Formula; Symmetry; System; Theory; Remark; Maximum zone-center phonon frequency (no LO-TO splitting) [cm⁻¹]; expt.
M-YTaO4; -; -; r²SCAN; without LO-TO splitting; 820; highest zone-centre phonon = 825 cm⁻¹ (powder, Raman at room temperature)
SrAgBi; P-6m2, No. 187; -; HSE06; without LO-TO splitting; 139; -
KInO2; P63/mmc, No. 194; -; MACE-MPA-0 (machine-learned potential); without LO-TO splitting; 482; -
K3VO4; I-42m, No. 121; -2% (001) biaxial strain; r²SCAN; without LO-TO splitting; 833; -
zincblende GaN; -; +1.5% [111] uniaxial strain; PBEsol; without LO-TO splitting; 533; unstrained GaN (F-43m): highest zone-centre phonon = 552 cm⁻¹
Be3Hg2ZnS6; P3m1, No. 156; -1.2% (0001) biaxial strain; PET-OMat-S (machine-learned potential); without LO-TO splitting; 621; -
CdZn4O2Te3; R3m; -; PBEsol; without LO-TO splitting; 510; -
chalcopyrite ZnSnSb2; -; +0.75% (110) biaxial strain; PBEsol; without LO-TO splitting; 200; -
BeOsPb; I4mm, No. 107; -; MACE-MPA-0 (machine-learned potential); without LO-TO splitting; 419; -
Na2MnSnCl6; R3, No. 146; -; HSE06; without LO-TO splitting; 246; -
Heusler Co2MnGa; Fm-3m; +4.5% uniaxial strain along [111]; r²SCAN; without LO-TO splitting; 278; Co2MnGa (Fm-3m): highest zone-centre phonon = 260 cm⁻¹ (film, room-temperature infrared reflectance and transmittance)
VPt; P4/mmm, No. 123; uniaxial strain ∥ [001]: +2%, transverse dimensions constant; r²SCAN; without LO-TO splitting; 211; -
Rb3YBr6; R-3; -; r²SCAN; without LO-TO splitting; 186; -
Mg4ZnS5; R3m, No. 160; -; PBEsol; without LO-TO splitting; 410; -
PbSnS2; R-3m, No. 166; +0.5% (0001) biaxial strain; PBEsol; without LO-TO splitting; 226; -
fluorite-type PtAl2; Fm-3m; -3.6% uniaxial strain along [001], other dimensions held; r²SCAN; without LO-TO splitting; 341; -
Cd3Zn2Te5; R3m, No. 160; uniaxial strain ∥ [11-20]: +3%, transverse dimensions constant; PET-OMat-S (machine-learned potential); without LO-TO splitting; 171; -
MnGaGe; P4/nmm, No. 129; -3.6% (100) biaxial strain; PET-OMat-S (machine-learned potential); without LO-TO splitting; 290; -
CuF3; P6322, No. 182; -; PBEsol+D3(BJ); without LO-TO splitting; 539; -
ScPdNi4; F-43m, No. 216; -; r²SCAN; without LO-TO splitting; 366; -
Fe7Ga; I4/mmm, No. 139; +3% (110) biaxial strain, out-of-plane dimension fixed; r²SCAN; without LO-TO splitting; 276; -
Hf4S5Te3; P3m1, No. 156; cell parameters taken from Ti4S5Te3; rVV10; without LO-TO splitting; 346; -
Sr2NaLaIr; P4/mmm, No. 123; -; BLYP; without LO-TO splitting; 147; -
In5Al2P4As3; R3m; -; PET-OMAD-S+D3(BJ) (machine-learned potential); without LO-TO splitting; 442; -